{"compound": "Mn₂Cu₅Ni₅", "space_group": "Pmm2, No. 25", "system": "superlattice, 1/1 stacking", "method": "PBEsol", "remark": "not the ground state", "electronic DOS in a window of about ±0.4 eV centered on the Fermi energy [states/eV per atom]": 0.925, "degree of spin polarisation around EF [%]": -16.74, "highest spin magnetic moment among all atomic sites [μB]": 3.273}
{"compound": "MgP₂", "space_group": "I4₁22, No. 98", "method": "r2SCAN", "bulk modulus [GPa]": 50}
{"compound": "LaTeO", "space_group": "Cmce", "method": "SevenNet-l3i5 (machine-learned potential)", "cell volume per atom [Å^3/atom]": 23.7}
{"compound": "ZrTe", "space_group": "P-6m2", "method": "r2SCAN-L", "heat of formation [eV per atom]": -0.96}
{"compound": "Rb₂Cu₂SSe", "space_group": "Amm2, No. 38", "method": "PET-MAD-S 1.6 (machine-learned potential)", "heat of formation [eV per atom]": -0.87}
{"compound": "zinc blende CdSe", "observed": "CdSe (P63mc): volume = 28.05 Å³/atom (diffraction)", "method": "BLYP", "cell volume per atom [Å^3/atom]": 31.6}
{"compound": "Sb2S2Te", "system": "sheet", "method": "LDA", "remark": "doubtful: it includes the strain energy of another functional's geometry", "heat of formation [eV per atom]": -0.16}
{"compound": "MnCdSe₂", "space_group": "P6̄m2, No. 187", "system": "superlattice, 4/4 stacking", "method": "r2SCAN", "remark": "not the ground state", "highest spin magnetic moment among all atomic sites [μB]": 4.398}
{"compound": "NbSe₂", "space_group": "P6₃mc, No. 186", "observed": "NbSe2 (P-6m2): volume = 22.24 Å³/atom (diffraction)", "method": "r2SCAN+D3(BJ)", "cell volume per atom [Å^3/atom]": 22.1}
{"compound": "tetragonal AgInS₂", "method": "r2SCAN", "electron effective mass [mₑ]": 0.13}
{"compound": "In₂NbVO₈", "space_group": "C2/m, No. 12", "system": "superlattice, 2/2 stacking", "method": "LAK", "electron effective mass [mₑ]": 3.09}
{"compound": "MgCdSe2", "space_group": "P4/mmm", "method": "PBEsol", "electronic DOS in a window of about ±0.4 eV centered on the Fermi energy [states/eV per atom]": 0.188}
{"compound": "Sr₂MnZnO₂Se₂", "space_group": "P3m1, No. 156", "method": "PET-OMat-S (machine-learned potential)", "elastic tensor component C44 [GPa]": 26.52, "highest Γ-point phonon frequency of the simulation cell [1/cm]": 570.5, "VRH Poisson's ratio": 0.298, "polycrystalline longitudinal elastic wave velocity vl [km s⁻¹]": 4.390, "transverse elastic wave velocity in the polycrystal [km s⁻¹]": 2.357, "Debye temperature (elastic) [K]": 279.8}
{"compound": "Be₄IrAl", "space_group": "F4̄3m, No. 216", "method": "mBJ", "reciprocal of the direction-averaged inverse hole effective mass [mₑ]": 0.278, "median energy of optical excitations [eV]": 3.732}
{"compound": "CsKBa₂Sb₂", "space_group": "P3̄m1, No. 164", "system": "superlattice, 1/1 stacking", "method": "vdW-DF-C09", "bulk modulus [GPa]": 27}
{"compound": "Ti₂CuAl₃", "space_group": "P6̄m2, No. 187", "method": "RPA@r2SCAN", "heat of formation [eV per atom]": -0.35}